Simulation summary

compound, symmetry, case, theory, remark, result, experiment
full-Heusler MnRh2Ge, -, -, "MACE-MPA-0 (a learned potential that was trained on PBE), at its own relaxed structure and not DFT's", -, volume per atom 14.1 A^3/atom, -
CaF2, "Fm-3m, no. 225", -, HSEsol, -, maximum phonon frequency at Γ with the non-analytical term correction 482 cm^-1; ω_LO(q → 0) 482 cm^-1, "zone-centre LO phonon = 463 cm⁻¹ (fluorite, 298 K)"
α-FeP4, P21/c, -, DFT (PBE), -, unit-cell parameter a 4.623 Å; unit-cell edge length b 13.698 Å; lattice parameter β 101.49 degrees, -
vacancy-ordered double perovskite SnCs2I6, -, geometry optimized at the r²SCAN+rVV10 level, LC-ωPBE, -, computed bandgap 5.20 eV, -
spinel Fe2ZnO4, -, -, vdW-DF2, -, heat of formation -1.53 eV/atom, "formation enthalpy = -1171.9 kJ/mol (franklinite, 298 K)"
lawrencite (FeCl2), "R-3m, no. 166", -, revTPSS, it relaxed far from the starting structure; in its own antiferromagnetic order, magnetic moment per atom 0.00 μ_B/atom, "saturation moment per atom = 1.467 μB (single crystal, in a saturating field, 4.2 K, saturation magnetisation above the metamagnetic transition)"
L12 PtFe3, -, -, PBE+D3, -, unit-cell parameter a 3.697 Å, a = 3.75 Å (L1_2)
L12 Ni3Si, -, -, DFT (PBE), -, incompressibility 214 GPa, -